Q: What does DFT (r2SCAN) give for SrH2 [Fm-3m]?
A: The reciprocal of the direction-averaged inverse hole effective mass is 0.382 m0.

Q: What does PBE+D3(BJ) give for CdCl2-type CdBr2 (+1.5% uniaxial strain along [11-20]) (remark: doubtful)?
A: The reciprocal of the direction-averaged inverse hole effective mass is 1.238 m0.

Q: What does DFT (PBE) give for CuAu-ordered InGaP2 [P-4m2] (-2% biaxial strain in the (001) plane)?
A: The reciprocal of the direction-averaged inverse hole effective mass is 0.177 m0.

Q: What does DFT (PBEsol) give for MgNaAs [P4/nmm] (-1% biaxial strain in the (001) plane)?
A: The reciprocal of the direction-averaged inverse hole effective mass is 0.500 m0, the E(ε) − E(0) is 1.327 meV/atom and the ⟨σ∥⟩ (tension positive) is -0.785 GPa.

Q: What does RPBE give for zinc blende InP [F-43m] (+1.5% biaxial strain in the (001) plane) (remark: doubtful: the gap is so narrow that the bands may be inverted)?
A: The reciprocal of the direction-averaged inverse hole effective mass is 0.062 m0.
As measured, unstrained InP (F-43m) has a hole mass of 0.64 m_e (density-of-states).

Q: What does DFT (r2SCAN) give for BeZnS2 [P3m1]?
A: The reciprocal of the direction-averaged inverse hole effective mass is 0.576 m0.

Task: estimate the DFT (PBEsol) result for wurtzite ZnSe.
Answer: reciprocal of the direction-averaged inverse hole effective mass 0.258 m0, VRH shear modulus G 27.96 GPa, Young's modulus (Voigt–Reuss–Hill average) 73.41 GPa, second-order elastic constant C11 105.0 GPa and second-order elastic constant C12 50.36 GPa
As measured, ZnSe (F-43m) has a hole mass of 0.6 m_e (density-of-states), a shear modulus of 28.9 GPa (polycrystal, ultrasonic pulse-echo overlap) and a Young's modulus of 75.4 GPa (polycrystal, ultrasonic pulse-echo overlap).

Task: estimate the DFT (LDA) result for ordered ZnS0.5Te0.5 [R3m] (-0.5% uniaxial strain along [0001]).
Answer: reciprocal of the direction-averaged inverse hole effective mass 0.195 m0, E(ε) − E(0) 0.176 meV/atom and axial stress under uniaxial loading (tensile positive) -0.488 GPa

Task: estimate the r2SCAN+D3(BJ) result for SnCsP [P4/nmm].
Answer: reciprocal of the direction-averaged inverse hole effective mass 1.109 m0

Q: What does PBEsol+D3(BJ) give for w-AlN?
A: The reciprocal of the direction-averaged inverse hole effective mass is 0.661 m0.

Q: What does WC give for cubic TaKO3 (-3.6% biaxial strain in the (001) plane) (remark: doubtful)?
A: The reciprocal of the direction-averaged inverse hole effective mass is 1.407 m0.

Task: estimate the DFT (PBEsol) result for cristobalite-type BPO4 [I-4] (remark: doubtful).
Answer: reciprocal of the direction-averaged inverse hole effective mass 3.662 m0

Q: What does DFT (r2SCAN) give for Ba2AsCl [R-3m] (on the lattice of Ba2PCl) (remark: doubtful)?
A: The reciprocal of the direction-averaged inverse hole effective mass is 1.380 m0.

Task: estimate the DFT (PBE) result for rutile SnO2 [P42/mnm] (at 8 GPa).
Answer: reciprocal of the direction-averaged inverse hole effective mass 1.421 m0

Task: estimate the DFT (PBE) result for Zn3CaO4 [P-43m].
Answer: reciprocal of the direction-averaged inverse hole effective mass 0.909 m0

Task: estimate the WC result for 2H-ZnS (+3% biaxial strain in the (0001) plane).
Answer: reciprocal of the direction-averaged inverse hole effective mass 0.367 m0
As measured, unstrained ZnS (P63mc) has a hole mass of 1.4 m_e (along c, top).

Q: What does LDA (VWN) give for InGaN2 [P3m1]?
A: The reciprocal of the direction-averaged inverse hole effective mass is 0.166 m0.

Task: estimate the DFT (r2SCAN) result for RbO3Cl [R3m].
Answer: reciprocal of the direction-averaged inverse hole effective mass 3.397 m0

Q: What does DFT (PBEsol) give for ZnO [F-43m]?
A: The reciprocal of the direction-averaged inverse hole effective mass is 0.346 m0, the VRH shear modulus G is 38.86 GPa, the Young's modulus (Voigt–Reuss–Hill average) is 107.1 GPa, the second-order elastic constant C11 is 171.9 GPa and the second-order elastic constant C12 is 134.4 GPa.
Experimentally, ZnO (P63mc) has a shear modulus of 44.2 GPa and a Young's modulus of 123 GPa. Experimentally, ZnO (wurtzite, P63mc) has a hole mass of 0.59 m_e (single value).

Task: estimate the SCAN result for sphalerite-type CdTe (+1% biaxial strain in the (001) plane).
Answer: reciprocal of the direction-averaged inverse hole effective mass 0.178 m0, E(ε) − E(0) 1.184 meV/atom and ⟨σ∥⟩ (tension positive) 0.384 GPa
Experimentally, unstrained CdTe (zincblende, F-43m) has a hole mass of 0.63 m_e (300 K).

Task: estimate the revTPSS result for In4P3As [I-42m].
Answer: reciprocal of the direction-averaged inverse hole effective mass 0.102 m0

Task: estimate the DFT (PBEsol) result for AlB2N3 [I-4m2] (-1.6% biaxial strain in the (001) plane) (remark: doubtful).
Answer: reciprocal of the direction-averaged inverse hole effective mass 0.774 m0

Q: What does DFT (PBE) give for Al3P2As [P3m1]?
A: The reciprocal of the direction-averaged inverse hole effective mass is 0.306 m0.

Task: estimate the DFT (r2SCAN) result for ordered AlP0.5As0.5 [P3m1] (+2.4% biaxial strain in the (11-20) plane, other dimensions held).
Answer: reciprocal of the direction-averaged inverse hole effective mass 0.338 m0, E(ε) − E(0) 15.03 meV/atom and ⟨σ∥⟩ (tension positive) 4.410 GPa

Q: What does DFT (PBEsol) give for Cu2O [Pn-3m] (at 4 GPa)?
A: The reciprocal of the direction-averaged inverse hole effective mass is 0.306 m0, the second-order elastic constant C11 is 156.1 GPa, the second-order elastic constant C12 is 145.0 GPa and the second-order elastic constant C44 is 0.22 GPa.
Measurements on Cu2O (Pn-3m) at ambient pressure find a hole mass of 0.56 m_e and a C11 of 121 GPa. Measurements on Cu2O (cuprite, Pn-3m) at ambient pressure find a C44 of 13.6 GPa (293 K). Measurements on Cu2O (cuprite, simple cubic, Pn-3m) at ambient pressure find a C12 of 105 GPa (quoted earlier experiment).

Q: What does DFT (PBEsol) give for Zn3STe2 [I-4m2]?
A: The reciprocal of the direction-averaged inverse hole effective mass is 0.211 m0, the VRH shear modulus G is 26.37 GPa, the Young's modulus (Voigt–Reuss–Hill average) is 68.63 GPa, the second-order elastic constant C11 is 100.8 GPa and the second-order elastic constant C12 is 27.58 GPa.

Task: estimate the optB88-vdW result for ordered RbI0.75Br0.25 [Pm-3m].
Answer: reciprocal of the direction-averaged inverse hole effective mass 1.123 m0, VRH shear modulus G 6.33 GPa, Young's modulus (Voigt–Reuss–Hill average) 16.31 GPa, maximum zone-centre vibrational frequency of the computational cell 95.74 1/cm, alloy formation enthalpy from the Fm-3m parent compounds RbI and RbBr 12.86 meV/atom and νH 0.288

Task: estimate the SCAN result for GaYScN3 [P3m1] (on the lattice of ScInGaN3).
Answer: reciprocal of the direction-averaged inverse hole effective mass 0.642 m0

Task: estimate the LDA+U result for AgBaSF [P4/nmm].
Answer: reciprocal of the direction-averaged inverse hole effective mass 0.721 m0

Task: estimate the SCAN result for zinc blende SiC (+1% biaxial strain in the (110) plane).
Answer: reciprocal of the direction-averaged inverse hole effective mass 0.476 m0, E(ε) − E(0) 2.988 meV/atom and ⟨σ∥⟩ (tension positive) 5.814 GPa
When unstrained SiC (3C, F-43m) is measured, the hole mass is 0.45 m_e.

Q: What does mBJ give for anti-CdCl2-type Cs2O (at 3 GPa)?
A: The reciprocal of the direction-averaged inverse hole effective mass is 1.557 m0.

Q: What does DFT (LDA) give for MgZnSe2 [P3m1]?
A: The reciprocal of the direction-averaged inverse hole effective mass is 0.326 m0.